DFT results

hexagonal NiHI (space group P63/mmc) by HSE06 → calculated band gap 0.00 eV
rhombohedral NbTa6C7 (space group R-3m) by r2SCAN → density of states within about 0.4 eV of the Fermi level 0.306 states/eV per atom
α-AlF3 by PBEsol → volume 11.1 Å³/atom [experimental value: volume = 10.90 Å³/atom (diffraction)]
monoclinic Co4Fe (space group C2/m), +2% strain applied along the [100] axis by PBEsol → magnetic moment 1.79 μB/atom [experimental value: unstrained Fe0.2Co0.8 (alloy): saturation moment per atom = 1.95 μB]